formula, symmetry, system, method, remark, result, lab value
KLa4Zn2GeAsO5, P21/m, -, DFT-r2SCAN, -, mass density 5.76 g/cc; decomposition energy (negative if stable) 24 meV per atom; cohesive energy (E_coh) 5.32 eV/atom, -
BaMg2Ga2N4, P4/m, -, "PBEsol ΔSCF, scaled to measurement", -, estimated energy of the first Ce³⁺ 4f–5d absorption band 2.46 eV, -
MoHg7P13, P-3, -, r2SCAN+rVV10, the magnetic order is undecided, highest magnetic moment on any atom 1.76 μ_B; μ0M 0.00 T; magnetic energy difference ΔE = E_other − EFM (lowest-energy other order) -1 meV per magnetic atom, -
CsPt2Si2, Fmmm, (001) surface, DFT-r2SCAN, -, electron work function 1.11 eV, -
Ba2EuZn2, Cmcm, -, DFT-r2SCAN, -, mass density 4.94 g/cc; decomposition energy (negative if stable) 43 meV per atom; cohesive energy (E_coh) 2.00 eV/atom; DOS at EF 0.89 per eV per atom, -
gadolinium aluminate, Ia-3, -, DFT-HSE06, -, calculated VBM–CBM gap 5.50 eV, GdAlO3 (Pnma): optical gap 7.08 eV (host exciton energy)
Rh2Mo3O12, Cmmm, -, r2SCAN+U, -, mass density 5.91 g/cc; decomposition energy (negative if stable) 125 meV per atom; DOS at EF 0.23 per eV per atom, -
Sc6Al4B9, P3m1, neutral missing aluminum atom, DFT-r2SCAN, -, total magnetic moment difference (cell with one vacancy minus perfect cell) 0.00 μ_B, -